Ta5W2 (space group R-3m); r2SCAN; unscreened Drude plasma energy: 6.49 eV; lowest principal unscreened plasma frequency: 5.93 eV; αs (opaque sample): 35 %; visible light transmittance of a 10 nm film: 26 %; mean interband ε″ (800–2500 nm): 37
CsScH2As2O8 (space group P2_1/c); r2SCAN; V/N: 14.0 Å³ per atom; vs observed: volume = 13.90 Å³/atom (293 K, diffraction)
YLF (lithium yttrium fluoride); GW (G₀W₀@r²SCAN); calculated energy gap: 12.51 eV; vs observed: band gap = 10.0 eV (scheelite)
tetragonal cadmium diphosphide; r2SCAN; effective mass of holes in the a–b plane: 1.3 m_0; c-axis hole mass mh,c: 0.63 m_0
MgSc2I6 (space group C2/m); r²SCAN+rVV10 shifted to the HSE06 gap; index of refraction for b-polarized light (589 nm): 1.71; index of refraction at 589 nm along a principal axis tilted 23° from a: 2.35; index of refraction at 589 nm for light polarized 42° from the c-axis: 2.94
SrMg5Ga2 (space group Immm); r2SCAN; C44: 11.0 GPa; C55: 37.4 GPa; C66: 39.8 GPa
CoPt3O6 (space group Cmmm); r²SCAN+U; bulk modulus: 221 GPa
Y12Co5Te (space group Immm); r2SCAN; Fermi-level density of states g(EF) in the presence of SOC: 0.53 per eV per atom
Sc4SiCSb (space group Cmcm); r2SCAN; ωp: 2.23 eV; rms band velocity at the Fermi level: 2.34 ×10⁵ m/s; λ × ρ0: 25.1 ×10⁻¹⁶ Ω m²; lowest Drude plasma frequency: 2.08 eV; maximum plasma energy ħω_p: 2.35 eV; product of resistivity and electron mean free path along the most favourable axis: 22.7 ×10⁻¹⁶ Ω m²
orthorhombic ZnSnN2 (space group Pna21); r2SCAN; zz component of the Zn electric-field-gradient tensor in its principal axis system: -0.72 ×10²¹ V/m²; ηQ(Zn): 0.67; Zn quadrupolar coupling constant CQ (absolute value): 2.13 MHz; frequency of the uppermost Zn NQR line: 0.596 MHz; zz component of the Sn electric-field-gradient tensor in its principal axis system: -2.41 ×10²¹ V/m²; ηQ(Sn): 0.12
Sc3Ag2Ga4 (space group C2/m); r2SCAN; 3d-projected local density of states at the Fermi level per eV per scandium atom: 1.07; 4d-projected local density of states at the Fermi level per eV per silver atom: 0.079; 4s-projected local density of states at the Fermi level per eV per gallium atom: 0.029; 4p-projected local density of states at the Fermi level per eV per gallium atom: 0.22
Na2AgCeBr8 (space group P-1); r²SCAN+rVV10 shifted to the HSE06 gap; index of refraction at 589 nm for light polarized 35° from the c-axis: 2.04; index of refraction at 37° to the b-axis for a wavelength of 589 nm: 2.41; refractive index at 589 nm nearly parallel to a*: 3.03
MgCu2Au6 (space group C2/m); r2SCAN; D(EF): 0.26 per eV per atom
La2PdAu2 (space group C2/m); r2SCAN; C44: 25.9 GPa; C55: 27.9 GPa; C66: 19.2 GPa; C15: 15.8 GPa; C25: 11.5 GPa; C35: 8.7 GPa
ScMn6Ge6 (space group Immm); r2SCAN; 3d-projected local density of states at the Fermi level per eV per scandium atom: 0.54; 3d-projected local density of states at the Fermi level per eV per manganese atom: 0.55; 4s-projected local density of states at the Fermi level per eV per germanium atom: 0.026; 4p-projected local density of states at the Fermi level per eV per germanium atom: 0.15
Tl4InSbCl12 (space group P4/mmm); r2SCAN; electronic band gap at the r2SCAN level without SOC: 1.71 eV
ordered Ta0.25Nb0.75Ir (space group Pmma); r2SCAN; 5d-projected local density of states at the Fermi level per eV per tantalum atom: 0.99; 4d-projected local density of states at the Fermi level per eV per niobium atom: 1.06; 5d-projected local density of states at the Fermi level per eV per iridium atom: 0.47
Ti3IrGa2 (space group C2/c); r2SCAN; R(450 nm): 51 %; R(550 nm): 54 %; R(633 nm): 55 %; R(650 nm): 55 %
Sc8C3As2 (space group C2/m); r2SCAN; saturation magnetic polarisation Js: 0.10 T; spin polarisation at the Fermi level: 3 %
Sr3Cu4Ga2 (space group C2/m); r2SCAN; ΔEf: -0.24 eV atom⁻¹
PaOI2 (space group R3m); r²SCAN+rVV10; onset of opposite-spin states below the top of the valence band: 1.30 eV; spin splitting between the conduction band edges: 0.21 eV
molybdenum hemicarbide (Mo2C) (space group Pnnm); r2SCAN; C44: 157 GPa; C55: 148 GPa; C66: 200 GPa
Sc2RhIn (space group P4/mmm); r2SCAN; D(EF): 0.62 per eV per atom
chloroaniline (C6H6ClN) (space group P2_1/c); r²SCAN+rVV10; C–H nearest-neighbor distance: 1.08 Å; C–N nearest-neighbor distance: 1.33 Å; C–Cl nearest-neighbor distance: 1.82 Å
Pu4C2Cl5 (space group Immm); r2SCAN; total spin moment (SOC included): 10.51 μB per formula unit
cadmium(II) telluride (CdTe) (space group I4/m); r²SCAN+rVV10 shifted to the HSE06 gap; calculated optical absorption onset relative to Eg: 0.16 eV; E_onset (direct absorption, α = 10/μm): 2.79 eV; direct optical absorption coefficient α at λ = 589 nm: 2.8 per μm; limiting efficiency of a 0.5-micrometre-thick solar cell based on the direct absorption spectrum: 24.6 %
Ni5Se8 (space group F-43m); r2SCAN; ε2 at 0.5 eV excluding the intraband (Drude) term: 73; ε2 at 0.75 eV excluding the intraband (Drude) term: 38; ε2 at 1 eV excluding the intraband (Drude) term: 36; ε2 at 1.25 eV excluding the intraband (Drude) term: 31; ε2 at 1.5 eV excluding the intraband (Drude) term: 21; ε2 at 2 eV excluding the intraband (Drude) term: 16
A15 V3Ir; r2SCAN; volume-normalised absorption cross-section of a small spherical particle in water over 400–700 nm: 9.4 μm²/μm³; volume-normalised absorption cross-section of a small spherical particle in water over 700–1350 nm: 2.8 μm²/μm³
Ba3Al3N5 (space group P-1); HSE06; calculated energy gap: 2.80 eV
Sr2CoRhO5 (space group Cmc2_1); r²SCAN+U; m*h,a: 2.8 m_0; hole effective mass along b: 43 m_0
potassium germanium fluoride (K2GeF6) (space group P6_3mc); r2SCAN; convex hull distance ΔE_hull: 0.0 meV per atom; cohesive energy: 4.20 eV atom⁻¹; density: 3.38 g/cm^3; vs observed: K2GeF6 (hexagonal): density = 3.32 g/cm³
K3LaSm2S6 (space group C2/m); r²SCAN+rVV10 shifted to the HSE06 gap (remark: 4f levels left out); E_onset (direct absorption, α = 1/μm): 3.69 eV; calculated optical absorption onset relative to Eg: 0.42 eV; E_onset (direct absorption, α = 10/μm): 3.81 eV; direct optical absorption coefficient α at λ = 589 nm: 0.00 per μm; limiting efficiency of a 0.5-micrometre-thick solar cell based on the direct absorption spectrum: 0.6 %